Calculated properties

crystal & space group & case & functional & remark & result & experiment \\
\hline
Ca$_2$Ir$_4$InGe$_3$ & #115 & -3.6% uniaxial strain along [001] & rev-vdW-DF2 & - & calculated electronic band gap 0.0 eV & - \\
AgTlMnTe$_2$ & #22 & - & HSE06 & - & atomic volume 30 Å³ per atom & - \\
C$_4$H$_5$N$_3$O$_2$ & #1 & at 8 GPa & r2SCAN+D3(BJ)-ATM & - & atomic volume 7 Å³ per atom & C4H5N3O2 (P1) at ambient pressure: volume 9.69 Å³/atom (105 K, diffraction) \\
TaPd$_6$Zn & #123 & at 6 GPa & HSE06 & doubtful & electronic density of states near the Fermi level (within about 0.2 eV) 0.220 states/eV per atom & - \\
Ti$_3$Co$_2$Al$_3$ & #189 & - & EAM (force field) & doubtful: it relaxed to a cell whose proportions differ from the given one's by over 8% & lowest Γ-point phonon frequency excluding acoustic modes (imaginary reported as negative) 62.16 cm^-1 & - \\
AlAsO4 & Cmcm & - & HSE06 & - & ΔE$_f$ -2.0 eV per atom & AlAsO4 (P3121): formation enthalpy -1431.1 kJ/mol, or -2.4721 eV/atom (298.15 K) \\
HfNb$_2$Mo & #71 & - & LDA (VWN) & - & calculated electronic band gap 0.0 eV & - \\
rock-salt calcium oxide & - & -3.6% biaxial strain in the (110) plane & HSE12 & - & atomic volume 13 Å³ per atom & unstrained CaO (Fm-3m): volume 13.94 Å³/atom (298 K, diffraction) \\
Sr$_2$TiBiSe$_6$ & #148 & - & PBEsol & - & ΔE$_f$ -1.1 eV per atom & - \\
Ti$_3$GaC$_2$ & #194 & - & PET-OMAD-S (machine-learned potential) & - & Voigt–Reuss–Hill shear modulus 114.6 GPa; isotropic Young's modulus in the Voigt–Reuss–Hill (VRH) scheme 276.5 GPa; C11 323.3 GPa; C12 91.21 GPa; C13 79.92 GPa; C33 271.6 GPa & - \\
ordered W$_{0.5}$Mo$_{0.5}$O$_3$ & - & sheet, +1.6% biaxial strain in its plane & PET-OMat-S (machine-learned potential) & - & strain energy 6.583 meV/atom; mean in-plane 2D stress (positive = tensile) 3.523 N/m & - \\
VZrPt$_2$S$_8$ & #156 & at 1 GPa & PBEsol+DMFT & - & largest persistent d-electron local moment in the paramagnet 1.146 Bohr magnetons; max. d-shell μ$_{inst}$ 2.003 Bohr magnetons; mass enhancement factor 1.995 & - \\
InAl$_5$As$_4$P$_2$ & #156 & - & PBE0 & - & calculated direct band gap 3.191 eV & - \\
cesium sodium scandium chloride & #123 & P4/mmm order with 67% unlike pairs & HSE06+BSE & - & exciton binding energy (lowest direct state) 1.495 eV; E$_X$ (lowest bright state) 3.576 eV; refractive index at 589 nm including excitonic effects 1.812 & - \\
Mg6SSeTe4 & P3m1 & +2.25% shear strain between [0001] and [11-20] & SCAN0 & - & calculated electronic band gap 3.6 eV & - \\
La$_2$Pd$_4$Sn$_3$Si & #115 & - & r2SCAN & - & atomic volume 22 Å³ per atom & - \\
Pb4SnSTe4 & I4/mmm & - & rSCAN & - & calculated electronic band gap 0.5 eV & - \\
Nb$_7$Cr & #139 & - & PET-OMat-S (machine-learned potential) & - & C11 178.0 GPa; C12 194.0 GPa; C13 145.6 GPa; C33 225.4 GPa; C44 -7.72 GPa & - \\
In$_2$Al$_2$Ga$_2$Te$_5$Se & #8 & +4.5% uniaxial strain along [010] & r2SCAN+D3(BJ) & - & strain energy 11.00 meV/atom; σ (uniaxial, tension positive) 2.400 GPa & - \\
SnZnSeTe & #186 & - & rev-vdW-DF2 & - & hole effective mass (harmonic mean over directions) 0.237 mₑ & - \\
Sr$_2$LiAgIn$_4$Si$_2$ & #38 & - & HSE06 & - & calculated electronic band gap 0.0 eV & - \\
GeSi$_5$ & #156 & +1.2% uniaxial strain along [11-20] & GFN1-xTB (tight binding) & - & atomic volume 23 Å³ per atom & - \\
Cu$_6$SnMoS$_8$ & #216 & +3.6% shear strain between [110] and [001] & HSE06 & - & calculated direct band gap 1.780 eV; hole effective mass (harmonic mean over directions) 0.691 mₑ; strain energy 2.432 meV/atom; shearing stress (τ) 1.079 GPa & - \\
Mg5Pt6Al & Immm & - & MACE-MPA-0 (machine-learned potential) & - & ΔE$_f$ -0.9 eV per atom & - \\